According to r²SCAN, Ga$_\text{Al}$ in RuCuAl$_{2}$ (P4/mmm, no. 123) (1 in every 16 substituted) (remark: doubtful: it includes the strain energy of another functional's geometry) has a substitution energy of 0.69 eV.
In the lab, the (001) surface of Ag (Fm-3m) shows a work function of 4.64 eV (fcc, single crystal, (001) face). At the PBEsol level, the (001) surface of silver (Ag) (Fm$\bar{3}$m, no. 225) (8.1 Å thin film) shows a work function of 4.36 eV.
At the r²SCAN level, V$_\text{C}^{0}$ (site 2 of 4) in ordered Sn$_{0.25}$Si$_{0.75}$C (P3m1, no. 156) (32-atom supercell, referenced to the pure elements) (remark: doubtful: it includes the strain energy of another functional's geometry) shows a formation energy of 0.49 eV.
According to PW91, the (010) surface of Ni$_{2}$Cu$_{3}$Al$_{5}$ (Cm, no. 8) (4.0 Å thin film) has a work function of 4.41 eV.
As measured, LuSe (Fm-3m) has a volume of 21.67 Å³/atom (diffraction). At the r²SCAN level, rock-salt lutetium monoselenide shows a volume of 22.0 Å³/atom.
At the PBEsol level, SnGeSi (P3m1, no. 156) shows a density of states within about 0.4 eV of the Fermi level of 0.091 states/eV per atom.
According to HSE06@PBE, the (10-10) surface of wurtzite SiGe (P63mc) (6.8 Å film, hydrogen-capped) has an ionization energy of 4.94 eV.
Experiment gives CuAlS2 (I-42d) a volume of 18.38 Å³/atom (diffraction). According to LDA, chalcopyrite copper aluminum disulfide has a volume of 17.6 Å³/atom.